First-principles data

crystal & symmetry & system & functional & remark & result & measured \\
\hline
(100) tetragonal Sr₄As₂O surface & I4/mmm, #139 & 9.6 Å film & HSE06@PBE & - & calculated smallest direct gap 1.023 eV & - \\
orthorhombic SrTiO₃ & Amm2, #38 & neutral V(O) defect (site 1 of 2), 40-atom cell, from the pure elements & vdW-DF2 & doubtful: it includes the strain energy of another functional's geometry & formation enthalpy 5.6 eV & - \\
monoclinic ordered CaI₀.₂₅Br₁.₇₅ & Cm, #8 & - & PET-OMat-S (machine-learned potential) & - & GH 10.04 GPa; Young's modulus (Voigt–Reuss–Hill average) 26.40 GPa; maximum zone-centre phonon frequency ω_max of the modelled cell 206.5 cm-1; alloy formation enthalpy from the Pnnm parent compounds CaBr₂ and CaI₂ 5.176 meV per atom; Poisson's ratio νH in the Hill approximation 0.315; longitudinal sound velocity vl (polycrystalline) 3.356 km s⁻¹ & - \\
tetragonal La₂Ni₂In & P4/mbm, #127 & - & GGA-PBEsol & - & lattice parameter a 7.508 angstrom; c lattice constant 3.825 angstrom; mass density 7.856 g/cm³; average distance from each atom to its closest neighbor 2.779 angstrom; shortest interatomic distance d_min 2.568 angstrom & a = 7.645, c = 3.891 Å (tetragonal Mo2FeB2 type, single crystal, powder XRD) \\
tetragonal ordered AlAs₀.₈Sb₀.₂ & I4̄m2, #119 & - & GGA-PBEsol & - & cell volume per atom 24 Å³ per atom & - \\
CoSn2 & I4/mcm & Al substituting for Sn, 1 in 16 & MACE-MPA-0 (machine-learned potential) & - & substitutional energy -0.2 eV & - \\
(110) cubic ScCoTe surface & F4̄3m, #216 & 8.6 Å film & GGA-PBE & - & average distance from each atom to its closest neighbor 2.505 angstrom; slab thickness between the outermost nuclei 6.706 angstrom; shortest interatomic distance d_min 2.381 angstrom & - \\
monoclinic ordered Sn₀.₂Ge₀.₈ & C2/m, #12 & - & GFN1-xTB (tight binding) & - & cell volume per atom 26 Å³ per atom & - \\
orthorhombic Al₃PAs₂ & Imm2, #44 & Ge(P) defect, 1 in 5 & PET-OMat-S (machine-learned potential) & - & substitutional energy 2.0 eV & - \\
(010) monoclinic ordered Ga₀.₇₅Al₀.₂₅N surface & Cm, #8 & 7.9 Å film & GGA-PBEsol & - & ionization potential (IP) 5.8 eV & - \\
spinel MgRh₂O₄ & Fd3̄m, #227 & - & GGA-PBE & - & mass density 6.096 g/cm³; average distance from each atom to its closest neighbor 2.036 angstrom; lattice parameter a 8.622 angstrom; average distance between Mg and its 4 nearest neighbours 2.022 angstrom & a = 8.53 Å (powder) \\
monoclinic Ga₅AlSbP₅ & Cm, #8 & - & GGA-PBE & - & alloy formation enthalpy from the Cm parent compounds Ga₅AlSb₆ and Ga₅AlP₆ 39.81 meV per atom & - \\